| compound | space group | case | lab value | theory | calculated bandgap [eV] |
|---|---|---|---|---|---|
| AlW2N | P6_3/mmc | - | - | PBEsol | 0.00 |
| GeBi2Te4 | R-3m | -3% biaxial strain parallel to (0001), zero out-of-plane strain | unstrained GeBi2Te4 (R-3m): band gap = 0.18 eV | PBE | 0.48 |
| VInO4 | P-42_1m | with the lattice vectors of GaVO4 | - | PBE0 | 2.82 |
| MoW3Se4Te4 | P3m1 | -3% isotropic strain within the (0001) plane | - | HSE06@PBE | 0.99 |
| In2GaAlO6 | R3 | +1.2% biaxial strain in the (0001) plane | - | HSE06@PBE | 3.51 |
| SnZrBa2O6 | Fm-3m | +2% isotropic strain within the (001) plane | unstrained BaZr0.5Sn0.5O3 (alloy, Pm-3m): band gap = 4.2 eV (UV-vis diffuse reflectance at room temperature) | PBEsol | 3.28 |
| Zr2SrBa3O8 | Amm2 | +3% strain along the [001] axis, no transverse cell relaxation | - | PBE | 3.12 |
| CuO | P4_2/mmc | uniaxial strain ε = +1.2% along [001] | - | LAK | 0.00 |
| rock-salt RbBr | Fm-3m | - | optical gap = 6.6 eV (lowest absorption peak) | r²SCAN | 4.89 |
| AlGaAg2O4 | P-3m1 | - | - | PBE+U | 1.15 |
| PbGeSiO6 | P2 | - | - | SCAN | 2.03 |
| Sn3GeTe3Se | R3m | -3% biaxial strain in the (0001) plane | - | r²SCAN | 0.28 |